Computed values

Formula  Space group  experiment  Functional  r2SCAN E_g w/ SOC [eV]
BaBiBF10  Pnma  -  r2SCAN with spin–orbit coupling  3.48
SiBr3 (hexabromodisilane)  C2/m  -  r2SCAN with spin–orbit coupling  4.44
C13H9ClO2  P-1  -  r2SCAN with spin–orbit coupling  3.61
BiScTeO6  P-31c  -  r2SCAN with spin–orbit coupling  2.34
PdCs2H4  P42/mnm  -  r2SCAN with spin–orbit coupling  3.18
C11H10Cl2CuIN2S2  P-1  -  r2SCAN with spin–orbit coupling  1.66
InPF6  R-3m  -  r2SCAN with spin–orbit coupling  4.91
InOAt  Pmmn  -  r2SCAN with spin–orbit coupling  0.14
Y3TlO6  R-3  -  r2SCAN with spin–orbit coupling  2.73
KLaC2O6  C2/c  -  r2SCAN with spin–orbit coupling  4.93
SnGaCuSe4  I-4  SnGaCuSe4 (tetragonal): band gap 1.42 eV  r2SCAN with spin–orbit coupling  0.73
Tl4AlF7  C2/m  -  r2SCAN with spin–orbit coupling  3.47
Li6NICl2  C2/m  -  r2SCAN with spin–orbit coupling  3.06
CuPS3  C2/m  CuPS3 (P42/mnm): band gap 2.2 eV (298 K, UV-vis diffuse reflectance)  r2SCAN with spin–orbit coupling  0.83
Ca5N2Se2  C2/m  -  r2SCAN with spin–orbit coupling  1.67
LaBeTiN3  P21/m  -  r2SCAN with spin–orbit coupling  0.62